DFT results

1. orthorhombic Pd3Pt2 (Immm, orthorhombic), (001) surface plane, thickness t = 13.9 Å: DFT-PBE specific surface energy 1.61 J m⁻²
2. corundum-type indium sulfide, neutral Cu_i, 30-atom supercell: PBEsol+D3(BJ) calculated largest gap near EF 0.357 eV, calculated energy separation between the highest filled and lowest empty states 0.000 eV [experiment: undoped In2S3 (β, I41/amd): band gap 2.0 eV]
3. Zr3TiPt4Si4 (Pm): DFT-r2SCAN (remark: doubtful: the average over energy may be far from the value at the Fermi level itself, and can even change the other way) density of electronic states g(E) within roughly 0.4 eV on either side of the Fermi level 0.288 states/eV per atom
4. GeSc2Te4 (I-4m2), (100) surface, 8.9 Å film: DFT-HSE06 calculated bandgap 1.17 eV
5. tetragonal CoCuNiRu (I-4m2, tetragonal): DFT (LDA) density of electronic states g(E) within roughly 0.2 eV on either side of the Fermi level 1.408 states/eV per atom, average vF 2.066 10⁵ m/s
6. trigonal GePtSb2Te5 (P3m1, trigonal): DFT (LDA) (remark: doubtful: the k-mesh, or the interpolation on it, may be too coarse) density of electronic states g(E) within roughly 0.4 eV on either side of the Fermi level 0.535 states/eV per atom
7. tetragonal zinc ferrite (ZnFe2O4) (I41/amd, tetragonal), Co_Fe, 1-in-8 replacement: DFT-PBE lattice parameter a 5.943 Å, lattice parameter c 8.551 Å, ⟨dNN⟩ (dopant site, 6-fold coordination) 1.949 Å, lattice volume change on a per-atom basis -1.607 %
8. TiSnS4 (Imma), (110) surface, 10.2 Å film: DFT (LDA) specific surface energy 0.48 J m⁻²
9. tetragonal AlIn4P5 (I-4, tetragonal): DFT-PBEsol lattice parameter a 9.152 Å, lattice parameter c 5.793 Å
10. cubic Co3Mn (Pm-3m, cubic): DFT-PBEsol (remark: doubtful) calculated bandgap 0.00 eV
11. R8 silicon (R-3, rhombohedral), (11-20) surface plane, 7.0 Å thick hydrogen-passivated film: DFT (LDA) (remark: doubtful: it includes the strain energy of another functional's geometry) E_surf with the bulk solid and H2 molecules as reference states -0.032 J m⁻²
12. cubic GeSn (F-43m, cubic), (110) surface plane, 6.5 Å thick hydrogen-passivated film: vdW-DF-cx electron affinity (EA) 3.76 eV
13. trigonal S3SeW2 (P-3m1, trigonal), Nb_W (next to 3 S and 3 Se), 8.33% Nb doping: DFT-HSE06 calculated largest gap near EF 0.965 eV, calculated energy separation between the highest filled and lowest empty states 0.000 eV
14. rhombohedral C5Nb2Ta3 (R-3m, rhombohedral): PET-MAD-S 1.6 (machine-learned potential) E_f -0.72 eV atom⁻¹
15. monoclinic gallium oxide, (001) surface plane, thickness t = 11.4 Å: DFT-PBE nearest-neighbor distance averaged over all atoms 1.871 Å, slab thickness between the outermost nuclei 10.51 Å, closest atom–atom distance 1.814 Å
16. trigonal PtS2Se2Sn (P3m1, trigonal), Ga_Sn, 1-in-4 replacement: r2SCAN+D3(BJ) lattice parameter a 3.678 Å, lattice parameter c 10.93 Å, ⟨dNN⟩ (dopant site, 6-fold coordination) 2.542 Å, lattice volume change on a per-atom basis -5.042 %
17. orthorhombic gold(III) oxide (Au2O3) (Fdd2, orthorhombic): DFT-PBE lattice parameter c 4.047 Å [experiment: a = 10.52, b = 12.827, c = 3.838 Å (diffraction, on the paper's own axes)]
18. rhombohedral nickel monoaluminide (NiAl) (R-3m, rhombohedral), Cd_Al, 1-in-16 replacement: PET-OMAD-S (machine-learned potential) ΔE_sub 1.41 eV
19. trigonal AlGaN2 (P3m1, trigonal), (11-20) surface plane, thickness t = 7.9 Å: PET-MAD-S 1.6 (machine-learned potential) specific surface energy 2.18 J m⁻²
20. monoclinic HfO8Ti3 (Cm, monoclinic), N_O (site 1 of 8), 1-in-24 replacement: DFT-PBEsol ΔE_sub 5.48 eV
21. trigonal SSe3W2 (P3m1, trigonal), Bi_S, 1-in-4 replacement: PBE+D3(BJ) ΔE_sub 2.94 eV
22. cubic germanium nitride (Ge3N4) (I-43d, cubic), neutral V_N, 28-atom supercell: DFT (LDA) total magnetic moment per cell 0.926 Bohr magnetons, highest spin magnetic moment among all atomic sites 0.189 Bohr magnetons
23. Rb2CdI3Cl (Immm): PBE+D3(BJ) calculated bandgap 1.86 eV
24. tetragonal AuTl2 (I4/mcm, tetragonal), (101) surface plane, thickness t = 6.7 Å: DFT-PBE work function 3.59 eV